First-principles data

We ran PBEsol on fcc Ag (+3% uniaxial strain along [110]) and found that its ρ is 10.73 g cm⁻³, its average nearest-neighbour interatomic distance is 2.851 Å, its minimum first-shell distance around Ag is 2.851 Å, its d_max from Ag to its first coordination shell is 2.950 Å and its average lateral strain is -1.252 %. In the lab, unstrained Ag (Fm-3m) shows a density of 10.5 g/cm³ (bulk). When InGa3Sb3As [Cm] is calculated with PET-OMat-S (machine-learned potential), the Debye temperature ΘD from the average sound velocity is 236.2 K. When RuCoNiAl3 [P4mm] is calculated with LDA, the density of states within about 0.2 eV of the Fermi energy is 0.418 states/eV per atom. When Ba2TiNbO6 [P4/mmm] (+2% biaxial strain in the (001) plane, other dimensions held) is calculated with optB88-vdW, the density of states within about 0.2 eV of the Fermi energy is 0.236 states/eV per atom, the E_strain is 12.25 meV atom⁻¹ and the mean in-plane stress (negative in compression) is 7.390 GPa. When Ca2 Ge1 O6 Zr1 [Amm2, No. 38] is calculated with r2SCAN+rVV10 (remark: without LO-TO splitting), the highest optical phonon frequency at Γ is 843 1/cm. When Mo3 Te8 W1 [Imm2, No. 44] (+2% biaxial strain in the (010) plane) is calculated with rev-vdW-DF2, the unit-cell parameter a is 3.606 Å, the b-axis lattice constant is 27.84 Å, the c lattice constant is 6.245 Å, the ρ is 7.906 g cm⁻³, the average nearest-neighbour interatomic distance is 2.746 Å and the minimum first-shell distance around Mo is 2.745 Å. When Ag2 Bi1 Li4 Sb1 [P4/nmm, No. 129] (-1% uniaxial strain along [100]) is calculated with PBEsol, the density of states within about 0.4 eV of the Fermi energy is 0.177 states/eV per atom, the E_strain is 0.436 meV atom⁻¹ and the stress along the uniaxial loading direction (positive for tension) is -0.789 GPa. When Cd1 Pb1 Te2 [R-3m, No. 166] is calculated with PBE (remark: without LO-TO splitting), the highest optical phonon frequency at Γ is 106 1/cm. When As1 Ga3 In1 N3 [Amm2, No. 38] is calculated with PBE, the formation energy is -0.13 eV atom⁻¹. When low quartz (SiO2) is calculated with PBEsol, the average volume per atom is 12.9 Å3/atom. In experiments on SiO2 (P3121), the volume is 12.55 Å³/atom (diffraction). We ran PBE on Ru3Ni [P-6m2] (+1% biaxial strain in the (0001) plane) and found that its strain perpendicular to the (0001) plane is -0.577 %. When La1 Lu1 O6 Sc2 [I-42m, No. 121] is calculated with PBEsol (remark: doubtful), the hole eff. mass (directional harmonic avg.) is 1.019 m0. When Ba1 Ca1 O6 Ti2 [P4mm, No. 99] is calculated with PW91, the hole eff. mass (directional harmonic avg.) is 1.424 m0. We ran PET-OMat-S (machine-learned potential) on Ir3 O8 V1 [Cmmm, No. 65] and found that its average volume per atom is 10.9 Å3/atom. When Bi3 Se1 Te2 [P3m1, No. 156] (-0.8% biaxial strain in the (0001) plane) is calculated with PET-MAD-S 1.6+D3(BJ) (machine-learned potential), the average volume per atom is 33.0 Å3/atom. We ran PET-OMat-S (machine-learned potential) on Ti2MnCo [P4/mmm] and found that its formation energy is -0.41 eV atom⁻¹.